1. Ti2Ru [P-3m1]: RPA@PBEsol (remark: doubtful: it includes the strain energy of another functional's geometry) formation enthalpy -0.5 eV atom⁻¹
2. Fe4PtAl2 [R-3m], at 2 GPa: DFT (PBEsol) D(E) averaged from about 0.2 eV below to about 0.2 eV above E_F 0.464 states/eV per atom, spin polarization near E_F 11.44 %, largest local spin magnetic moment μ_spin 2.223 μ_B
3. ZnSnSCl2 [Cmcm], +1.6% uniaxial strain along [001], other dimensions held: r2SCAN+rVV10 strain energy per atom 0.767 meV atom⁻¹, uniaxial tensile stress (negative in compression) 0.870 GPa
4. Zr2Ta3Cr [R-3m]: DFT-LDA D(E) averaged from about 0.2 eV below to about 0.2 eV above E_F 1.550 states/eV per atom
5. orthorhombic K2SiAsP [Ima2, no. 46], uniaxially strained by -0.8% along [001]: MACE-MPA-0 (machine-learned potential) strain energy per atom 0.183 meV atom⁻¹, uniaxial tensile stress (negative in compression) -0.256 GPa
6. tetragonal Ba4PBiS [I4mm, no. 107], 1 GPa: DFT (PBEsol) volume 39 Å³/atom
7. monoclinic Mg2HgSe2Te [Cm, no. 8]: r2SCAN meta-GGA volume 29 Å³/atom
8. CrSeSO8 [Cm]: rev-vdW-DF2 largest local spin magnetic moment μ_spin 2.061 μ_B
9. rhombohedral In7P2As4Sb [R3m, no. 160]: N12 volume 28 Å³/atom
10. cubic LiBC4N4 [P-43m, no. 215]: DFT (PBEsol) bulk modulus B_0 29 GPa
11. tetragonal Hf5In11 [P4mm, no. 99]: mBEEF calculated energy band gap 0.0 eV
12. C4H4N8 [P21/c], at 2 GPa: r2SCAN+D3(BJ) longest N–neighbour distance in the first coordination sphere 1.368 Å, ΔV/V -9.748 %
13. InSbO2 [R-3m]: HSE06 hybrid DFT volume 16 Å³/atom
14. hexagonal USi2 [P6/mmm, no. 191]: PET-OMat-S (machine-learned potential) (remark: doubtful: it relaxed to a cell whose proportions differ from the given one's by over 8%) volume 17 Å³/atom [experiment: USi2 (I41/amd): volume 18.14 Å³/atom (diffraction)]
15. monoclinic AsSbSeTe2 [C2, no. 5]: TPSS volume 31 Å³/atom
16. Co3PtNi2 [P3m1]: r2SCAN meta-GGA net magnetization 1.2 μB per atom
17. tetragonal Ta2In3 [P4/m, no. 83]: DFT (PBEsol) bulk modulus B_0 127 GPa
18. orthorhombic PtPdHgIn [Pmmm, no. 47], 16 GPa: r2SCAN meta-GGA (remark: doubtful) cell length a 3.721 Å, lattice parameter b 4.155 Å, unit-cell parameter c 4.186 Å, longest Pt–neighbour distance in the first coordination sphere 2.949 Å
19. rhombohedral YCuF6 [R-3m, no. 166]: BLYP (remark: doubtful) lowest optical phonon frequency at Γ (imaginary shown as negative) -65.89 1/cm
20. Ga4TaNb3O16 [C2], -1.2% uniaxial strain along [001]: HSE06 hybrid DFT calculated lowest direct bandgap 4.991 eV, strain energy per atom 1.475 meV atom⁻¹, uniaxial tensile stress (negative in compression) -3.483 GPa
21. hexagonal Y6PdIn2 [P-62m, no. 189]: WC D(E) averaged from about 0.2 eV below to about 0.2 eV above E_F 1.538 states/eV per atom
22. monoclinic C7H3F2As [P21/m, no. 11], 4 GPa: r2SCAN+rVV10 electron effective mass m* 1.84 m0
23. tetragonal Co6SiSb [P4/mmm, no. 123], uniaxially strained by -1.5% along [001]: DFT (PBEsol) average lateral strain 0.591 %
24. Kr [P63/mmc]: r2SCAN+rVV10 volume 43 Å³/atom